Calculations on NiPtAg6Cu8 [Pm, monoclinic] ((010) in-plane biaxial strain of -2.4%) with PBEsol yield an average volume per atom of 13.4 Å3/atom.
With PBEsol, we obtain for Na2ZnBr4 [Pnma, orthorhombic] ((001) in-plane biaxial strain of -1.5%) an average volume per atom of 28.9 Å3/atom. When unstrained Na2ZnBr4 (Pnma) is measured, the volume is 29.81 Å³/atom (diffraction).